DFT results

| Formula | Symmetry | Case | observed | Method | Volume [Å³/atom] |
|---|---|---|---|---|---|
| RbLaPt4 | R-3m, rhombohedral | - | - | r2SCAN+rVV10 | 20.2 |
| YCo3B2 | P6/mmm | - | volume = 11.11 Å³/atom (diffraction) | r2SCAN meta-GGA | 10.7 |
| TlCuAl2Te4 | Amm2, orthorhombic | - | - | HSE06+D3 | 29.4 |
| Ru4SiP | Pmn21, orthorhombic | - | - | r2SCAN meta-GGA | 13.2 |
| BaLa4Y5 | P-6m2, hexagonal | - | - | DFT (PBE) | 36.2 |
| TlPb2BrCl6 | P21/c, monoclinic | - | - | r2SCAN+rVV10 | 27.3 |
| cubic iron monogermanide | - | - | volume = 12.89 Å³/atom (diffraction) | r2SCAN meta-GGA | 13.2 |
| LaAu2 | Imma, orthorhombic | - | - | r2SCAN+rVV10 | 23.5 |
| rhombohedral yttrium oxide chloride | - | - | YOCl (P4/nmm): volume = 16.75 Å³/atom (diffraction) | r2SCAN+rVV10 | 19.2 |
| YTa5Ru4 | P4/mmm, tetragonal | - | - | DFT (PBEsol) | 16.8 |
| FeNiSi | Pnma, orthorhombic | spin polarization neglected | - | r2SCAN meta-GGA | 10.5 |
| SrNiSi2 | Cmcm, orthorhombic | - | - | r2SCAN meta-GGA | 18.2 |
| Li2ZrTe3 | C2/m, monoclinic | - | - | BEEF-vdW | 26.5 |
| Co2NiGa3 | R3m, rhombohedral | - | - | r2SCAN meta-GGA | 13.0 |
| Gd3Y2Pt2Pb | I-42m, tetragonal | - | - | r2SCAN meta-GGA | 26.7 |
| ErCu2Si2 | I4/mmm, tetragonal | - | - | DFT (PBE) | 15.6 |
| Zn4SiTe6 | P21, monoclinic | - | - | r2SCAN+rVV10 | 29.1 |
| Mg3Al2O6 | C2/m, monoclinic | - | - | r2SCAN meta-GGA | 9.2 |
| strontium pernitride | I4/mmm, tetragonal | - | - | r2SCAN+rVV10 | 15.2 |
| Hf2Nb3C4 | C2/m, monoclinic | - | - | r2SCAN meta-GGA | 12.9 |
| trirutile magnesium ditantalate | - | - | volume = 11.38 Å³/atom (diffraction) | r2SCAN meta-GGA | 11.4 |
| LaPt3 | I41/amd, tetragonal | - | LaPt3 (Pm-3m): volume = 16.91 Å³/atom (diffraction) | r2SCAN meta-GGA | 21.3 |
| antifluorite dilithium sulfide | Fm-3m, cubic | - | volume = 15.62 Å³/atom (diffraction) | r2SCAN meta-GGA | 15.3 |
| LaZr3N5 | Cm, monoclinic | - | - | r2SCAN meta-GGA | 14.7 |